Calculated properties

RuWP2 in P63/mmc by LDA → mean atomic volume 14 Å³ per atom
Zn2Zr3O8 in C2/m by LDA → mean atomic volume 12 Å³ per atom
Cd2ZnSeTeS in Cc by HISS → mean atomic volume 27 Å³ per atom
Y2Se3 in C2/m, -3% biaxial strain in the (001) plane by PBEsol → mean atomic volume 27 Å³ per atom
InAlSb2 in R3m by AM05 → mean atomic volume 32 Å³ per atom
PtRh3Cu2Al6 in I4mm by PET-OMAD-S (machine-learned potential) → mean atomic volume 13 Å³ per atom
SrInGeH in P3m1 by MACE-MPA-0 (machine-learned potential) → mean atomic volume 22 Å³ per atom
BaSr3Cu2O4Se2 in I4mm by HSE06 → mean atomic volume 18 Å³ per atom
TiNiIn in P63/mmc by PET-OMat-S (machine-learned potential) → mean atomic volume 16 Å³ per atom
SnGeS2Se2 in C2/m by rVV10 → mean atomic volume 24 Å³ per atom
CsSrInBr6 in P312 by r2SCAN → mean atomic volume 43 Å³ per atom
SrO2 in Cmcm by MACE-MPA-0 (machine-learned potential) (remark: doubtful: it relaxed to a cell whose proportions differ from the given one's by over 8%) → mean atomic volume 17 Å³ per atom; vs experimental value: SrO2 (I4/mmm): volume 13.76 Å³/atom (diffraction)